| Formula | Symmetry | System | Method | Remark | Result | measured |
|---|---|---|---|---|---|---|
| CrAl₅ | P6₃22, #182 | under biaxial strain of -0.75% in the (0001) plane | DFT (PBE) | - | lattice strain Δd/d_0 of the (0001) planes 0.317 % | - |
| Mn₂ZnAl | P4/mmm, #123 | [001] axis strained uniaxially by -1.6% | DFT (PBE) | - | theoretical electronic band gap 0.00 eV | - |
| ZrSiC₂ | P6₃mc, #186 | - | SevenNet-0 (machine-learned potential) | without LO-TO splitting | highest phonon wavenumber at q = 0 (without LO–TO splitting) 820 cm-1 | - |
| PbCdTe₂ | R3̄m, #166 | [0001] axis strained uniaxially by +2.4% | DFT (r2SCAN) | - | strain averaged over the two transverse directions -0.758 % | - |
| ordered Zr₀.₅Ti₀.₅O₂ | I4̄m2, #119 | under biaxial strain of +2% in the (001) plane | DFT (LDA) | - | elastic strain energy 8.433 meV atom⁻¹; mean in-plane normal stress in the tension-positive convention 5.595 GPa | - |
| InAl₆PAs₆ | Imm2, #44 | cell parameters taken from GaAl₆PAs₆ | DFT (PBE) | - | average nearest-neighbour interatomic distance 2.454 angstrom; average distance from the In site to its 4 nearest neighbors 2.604 angstrom | - |
| HfZrGe₂O₈ | Cm, #8 | - | DFT (PBEsol) | doubtful | hole effective mass (harmonic mean over directions) 5.168 m₀ | - |
| AlB2P3 | R32 | - | DFT (PBEsol) | - | theoretical electronic band gap 0.00 eV | - |
| PdSn₄ | Ccce, #68 | - | PET-OMat-S (machine-learned potential) | - | E_f -0.24 eV atom⁻¹ | formation enthalpy = -135 kJ/mol, or -0.2798 eV/atom |
| MgSnTe₂ | P4/mmm, #123 | - | revPBE | - | V/N 30.5 Å^3/atom | - |
| zinc indate | I4/mmm, #139 | cell parameters taken from ZnLa₂O₄ | DFT (r2SCAN) | - | density of states within about 0.2 eV of the Fermi energy 0.101 states/eV per atom | - |
| theta-tantalum mononitride | P6̄m2, #187 | - | r2SCAN+SOC | - | density of states within about 0.2 eV of the Fermi energy 0.019 states/eV per atom | - |
| SmLa | R3̄m, #166 | [11̄00] axis strained uniaxially by +1.5% | PET-OMat-S (machine-learned potential) | - | elastic strain energy 0.907 meV atom⁻¹; uniaxial stress (tension positive) 0.548 GPa | - |
| HfSnSi₂O₈ | I4̄m2, #119 | - | DFT (LDA) | - | theoretical electronic band gap 2.48 eV | - |
| InGaN2 | P-6m2 | - | PBEsol+D3(BJ) | doubtful | density of states within about 0.2 eV of the Fermi energy 0.013 states/eV per atom | - |
| SnPbSSe | Pmc21 | - | DFT (LDA) | - | highest zone-center phonon frequency of the computed cell 272.7 cm-1 | - |
| β-quartz silicon dioxide | - | under biaxial strain of -1.5% in the (101̄0) plane | Vashishta (force field) | without LO-TO splitting | highest phonon wavenumber at q = 0 (without LO–TO splitting) 633 cm-1 | unstrained SiO2 (P42/mnm): highest zone-centre phonon = 966.2 cm⁻¹ (Raman) |
| Mn2HgSn | Pmmm | - | PET-OMat-S (machine-learned potential) | not the ground state; without LO-TO splitting | highest phonon wavenumber at q = 0 (without LO–TO splitting) 188 cm-1 | - |
| Ga₆P₂AsSb₃ | Pmm2, #25 | - | DFT (PBEsol) | - | density 5.193 g/cm^3; average nearest-neighbour interatomic distance 2.493 angstrom; lattice parameter a 4.115 angstrom; lattice constant b 4.115 angstrom; lattice parameter c 17.38 angstrom; average distance from the Ga site to its 4 nearest neighbors 2.519 angstrom | - |
| Mg₂SnS₃ | Immm, #71 | - | DFT (r2SCAN) | - | theoretical electronic band gap 1.27 eV | - |
| Cu3Au-type TaIr₃ | - | - | DFT (r2SCAN) | - | V/N 14.9 Å^3/atom | volume = 14.67 Å³/atom (diffraction) |
| manganese phosphorus trisulfide | C2/m, #12 | [010] axis strained uniaxially by +2.25% | DFT (LDA) | - | magnetic moment per atom 0.00 μB/atom | - |
| PbBaZr₂O₆ | P4/mmm, #123 | [100] axis strained uniaxially by -1% | PET-MAD-S 1.6 (machine-learned potential) | - | V/N 14.5 Å^3/atom | - |
| HfNbTi2O8 | Cmm2 | - | PET-OMat-S (machine-learned potential) | - | minimum optical phonon frequency ω_min at the Γ point (imaginary modes negative) 103.1 cm-1 | - |
| Sn₂CrMoTe₆ | - | freestanding sheet, cell parameters taken from Ge₂CrMoTe₆ | DFT (PBE) | - | average nearest-neighbour interatomic distance 2.779 angstrom; vertical distance between the top and bottom atoms 3.629 angstrom; average distance from the Sn site to its 4 nearest neighbors 2.795 angstrom | - |
| LaNi2Ge2 | I4/mmm | on the lattice of LaNi2P2 | DFT (PBE) | - | average nearest-neighbour interatomic distance 2.474 angstrom; average distance from the Ge site to its 5 nearest neighbors 2.354 angstrom | - |
| 2H-tungsten diselenide | - | [0001] axis strained uniaxially by -3.6% | PBE+D3(BJ) | without LO-TO splitting | highest phonon wavenumber at q = 0 (without LO–TO splitting) 309 cm-1 | unstrained WSe2 (P63/mmc): highest zone-centre phonon = 310 cm⁻¹ (resonant Raman scattering) |
| MgHfTa₂O₈ | C2, #5 | - | SevenNet-l3i5 (machine-learned potential) | without LO-TO splitting | highest phonon wavenumber at q = 0 (without LO–TO splitting) 808 cm-1 | - |
| ordered NiGe₀.₁₂₅Si₀.₈₇₅ | Pm, #6 | under biaxial strain of +2% in the (100) plane | DFT (PBEsol) | - | distance from germanium to the furthest atom in its first coordination sphere 2.773 angstrom; lattice strain Δd/d_0 of the (100) planes -2.064 % | - |
| Pb₃Ge₂Te₅ | R3̄m, #166 | under biaxial strain of +2% in the (101̄0) plane | DFT (PBEsol) | - | elastic strain energy 6.182 meV atom⁻¹; mean in-plane normal stress in the tension-positive convention 1.651 GPa | - |
| ordered ZnSe₀.₅Te₀.₅ | P4̄m2, #115 | [110] axis strained uniaxially by -1% | DFT (PBE) | - | lattice parameter a 4.208 angstrom; lattice parameter c 5.967 angstrom; density 5.302 g/cm^3; average nearest-neighbour interatomic distance 2.550 angstrom; shortest center-to-vertex distance in the Te coordination polyhedron 2.641 angstrom; distance from tellurium to the furthest atom in its first coordination sphere 2.641 angstrom | - |
| RbVBr₃ | P6₃/mmc, #194 | - | PET-OMat-S (machine-learned potential) | - | V/N 32.5 Å^3/atom | volume = 29.85 Å³/atom (diffraction) |